Calculated properties

At the PBEsol level, the (111) surface of vacancy-ordered double perovskite Rb2WCl6 (space group Fm-3m) (17.0 Å film) shows a mean distance to the nearest neighbour of 2.600 Å, a distance between the film's outermost nuclei of 14.15 Å and a shortest distance between two atoms of 2.360 Å.

According to LDA (VWN), a freestanding sheet of ordered Mg<sub>0.5</sub>Cd<sub>0.5</sub>Cl<sub>2</sub> (space group #12) (1 layer) has a calculated smallest direct gap of 3.996 eV.

At the PBEsol level, the (010) face of VTaO<sub>5</sub> (space group #11) (9.3 Å film) shows a mean distance to the nearest neighbour of 1.792 Å, a distance between the film's outermost nuclei of 8.539 Å and a shortest distance between two atoms of 1.599 Å.

According to PBE+D3(BJ), the point defect P<sub>Se</sub> (site 2 of 4) in W<sub>3</sub>NbS<sub>4</sub>Se<sub>4</sub> (space group #156) (8.33% P) has a lattice constant a of 3.235 Å, a lattice constant c of 24.86 Å, a mean distance from the doped site to its 3 nearest neighbours of 2.439 Å and a change in volume per atom of -0.520 %.

According to PET-OMat-S (machine-learned potential), the (100) face of CoMo<sub>2</sub>S<sub>4</sub> (space group #12) (11.3 Å film) has a surface energy of 2.30 J/m².

According to LDA, the neutral point defect Va<sub>F</sub> (next to 1 Sn) in Tl<sub>4</sub>GeSnF<sub>12</sub> (space group #164) (36-atom cell, from the pure elements) has a formation energy of 4.61 eV.

At the PBEsol level, V<sub>2</sub>TaC<sub>3</sub> (space group #71) shows a density of states within about 0.4 eV of the Fermi level of 0.540 states/eV per atom.

At the SCAN level, Al2InGaP4 (space group Pm) shows a volume of 21.5 Å³ per atom.

At the optB88-vdW level, the (11-20) face of BiTlSeTe (space group #160) (8.7 Å film) shows an electron affinity of 3.91 eV.

At the r²SCAN level, the neutral point defect Va<sub>Ti</sub> (next to 1 C and 5 N) in Ti<sub>4</sub>CN<sub>3</sub> (space group #65) (32-atom cell, from the pure elements) shows a formation energy of 4.04 eV.

According to r²SCAN+SOC, HfTiCN (space group #160) has a density of states within about 0.2 eV of the Fermi level of 0.286 states/eV per atom and a mean Fermi velocity of 6.953 10⁵ m/s.

At the PBE level, the point defect Au<sub>Fe</sub> in In<sub>2</sub>FeS<sub>4</sub> (space group #141) (1 in 4) shows a lattice constant a of 7.586 Å, a lattice constant c of 10.72 Å, a mean distance from the doped site to its 4 nearest neighbours of 2.488 Å and a change in volume per atom of 1.636 %.

According to optB88-vdW, Zn substituting for Cu (site 2 of 3) in eta2-AlCu (space group C2/m) (10% Zn) has a density of states within about 0.4 eV of the Fermi level of 0.220 states/eV per atom.

According to r²SCAN+D3(BJ), a sheet of ScAgP2S6 (space group P-31c) (2 layers) has a cleavage energy of 0.31 J/m².

According to r²SCAN, the neutral point defect Va<sub>Te</sub> in WTaSe<sub>3</sub>Te (space group #156) (24-atom cell) (remark: doubtful) has a density of states within about 0.4 eV of the Fermi level of 0.438 states/eV per atom.

At the PBE level, the (11-20) face of Cr<sub>3</sub>Te<sub>2</sub>Se (space group #187) (5.7 Å film) shows a density of states within about 0.2 eV of the Fermi level of 0.351 states/eV per atom, a spin polarisation near the Fermi level of 97.39 % and a largest spin moment on one atom of 4.334 μB.

According to PBEsol, the point defect Ga<sub>In</sub> (7-fold site) in In<sub>7</sub>Pt<sub>3</sub> (space group #229) (7.14% Ga) (remark: doubtful) has a density of states within about 0.4 eV of the Fermi level of 0.287 states/eV per atom.

At the MACE-MPA-0+D3(BJ) (machine-learned potential) level, Al<sub>2</sub>Ga<sub>2</sub>InP<sub>5</sub> (space group #6) shows a volume of 21.3 Å³ per atom.

Experimentally, the (110) surface of Mo (Im-3m) has a work function of 4.95 eV ((110) face). At the optB86b-vdW level, the (110) face of bcc Mo (11.2 Å film) shows a work function of 4.70 eV.

At the PBEsol level, the (110) face of ordered Ba<sub>0.5</sub>Ca<sub>0.5</sub> (space group #221) (19.6 Å film) shows a surface energy of 0.41 J/m².

Experimentally, TiO2 (rutile, P42/mnm) has a mean surface energy of 2.2 J/m² (calorimetry). According to Buckingham (force field), the (001) surface of TiO2 (space group Pnma) (18.1 Å film) has a surface energy of 0.73 J/m².

At the SCAN level, NaCl-type HgS (remark: doubtful) shows a density of states within about 0.4 eV of the Fermi level of 0.338 states/eV per atom.

At the PBEsol level, Ga<sub>3</sub>InAl<sub>2</sub>Sb<sub>6</sub> (space group #8) shows a formation energy of -0.11 eV per atom.

At the MACE-MPA-0 (machine-learned potential) level, the (010) surface of AlBN2 (space group Cm) (5.3 Å film) shows a surface energy of 1.50 J/m².